Calculations on Zr2Sn2SSe7 in Cm (-4.5% biaxial strain in the (100) plane) with PBE+D3(BJ) yield a volume of 23.6 Å³/atom.

With GFN1-xTB (tight binding), we obtain for 4H-SiC (+3.6% biaxial strain in the (0001) plane) a volume of 12.0 Å³/atom. In experiments on unstrained SiC (R3m), the volume is 10.33 Å³/atom (diffraction).

With GGA-PBE, we obtain for MgS in P63mc (-1.5% uniaxial strain along [1-100]) an energy relative to the unstrained cell of 0.887 meV/atom and a uniaxial stress, positive in tension of -0.805 GPa.

Calculations on Hg7S2Se5 in R3m, rhombohedral with rev-vdW-DF2 yield a volume of 29.6 Å³/atom.

Calculations on WCoSi2 in P4/mmm, tetragonal with r²SCAN (remark: doubtful: it includes the strain energy of another functional's geometry) yield an energy of formation of 0.01 eV/atom.

With CHGNet 0.3.0 (machine-learned potential), we obtain for SrTiO3 in Imma, orthorhombic (-1.5% uniaxial strain along [100]) an energy relative to the unstrained cell of 1.836 meV/atom and a uniaxial stress, positive in tension of -3.209 GPa.

With GGA-PBEsol, we obtain for a sheet of Sb2Se3 a theoretical smallest direct gap of 0.784 eV.

With PET-OMAD-S (machine-learned potential), we obtain for ScInO3 in R3c (-1% biaxial strain in the (0001) plane) an energy relative to the unstrained cell of 2.303 meV/atom and a mean in-plane stress, positive in tension of -3.053 GPa.

Calculations on HgBe3S2Te2 in P3m1, trigonal with PET-OMat-S (machine-learned potential) yield a volume of 21.5 Å³/atom.

Calculations on a sheet of Au2Ga2S3Te with GGA-PBEsol (remark: doubtful) yield a work function of 5.39 eV.

Calculations on C40 CrSi2 with GW (G₀W₀@PBE) yield a theoretical band gap of 0.47 eV. As measured, it has a band gap of 0.35 eV.

Calculations on Mg6SiSnGe in Imm2, orthorhombic with GGA-PBE (remark: doubtful: the gap is so narrow that the bands may be crossed or inverted) yield a theoretical smallest direct gap of 0.187 eV.